Compound	Space group	System	Method	Remark	Volume [Å³ per atom]	experimental value
CdMg3SeTe3	R3m	at 2 GPa	r²SCAN	-	30.9	-
Rb$_4$H$_2$O$_2$BrCl	Pm	-	PBEsol+D3(BJ)	-	23.1	-
TaAu3	P4/mmm	-	PET-OMat-S (machine-learned potential)	-	17.9	-
Ga$_2$AuZr	P4/mmm	-	PET-OMAD-S (machine-learned potential)	-	17.1	-
LaAgOS	Cmme	-	vdW-DF2	-	21.4	LaAgOS (P4/nmm): volume = 18.74 Å³/atom (diffraction)
K3P	P6/mmm	-	LDA	-	42.5	-
Pd$_4$CdSc	F$\bar{4}$3m	-	mBEEF	-	16.8	-
CuCeOS	P4/nmm	-	HSE06	-	16.6	volume = 16.06 Å³/atom (diffraction)
LaPtGe$_2$Al	I4mm	-	AM05	-	19.7	-
Al$_7$Zr	Fm$\bar{3}$m	-	PET-MAD-S 1.6 (machine-learned potential)	-	16.9	-
Co$_4$MnGd	F$\bar{4}$3m	-	SevenNet-0 (machine-learned potential)	not the ground state	13.7	-
GaHg$_2$AgS$_4$	I$\bar{4}$2m	biaxial ε$_∥$ = +2%, (001) plane	r2SCAN+SOC	-	23.8	-
Au3Rh	Pm-3m	-	HSE06	-	16.5	-
Mg3NSb	Pm-3m	-	PET-OMAD-S (machine-learned potential)	-	16.3	-
Au6ZnCu2	P-1	-	r²SCAN	-	15.8	-
Sn5GeSi4C2	Cm	-	PET-OMAD-S (machine-learned potential)	-	21.4	-
AlW$_2$HfN$_4$	P3m1	-	PET-OMat-S (machine-learned potential)	-	12.3	-
Be$_4$Li$_2$NaKSbP$_3$	Cm	-	GGA-PBEsol	-	17.3	-
LaCuOS (lanthanum copper oxysulfide)	P4/nmm	-	GGA-PBEsol	-	16.2	volume = 17.00 Å³/atom (diffraction)
GaAlS$_2$Te	Cc	-	PET-OMAD-S (machine-learned potential)	-	25.0	-
GaAl$_2$CuLa	I4mm	-	LDA	-	18.4	-
Mo3Al5	Cmmm	-	PET-OMAD-S (machine-learned potential)	-	14.8	-
AlGaHfTi	Pmmm	-	r²SCAN	-	17.0	-
ordered Rb$_{0.5}$K$_{2.5}$P	P3m1	-	PET-OMat-S (machine-learned potential)	-	37.2	-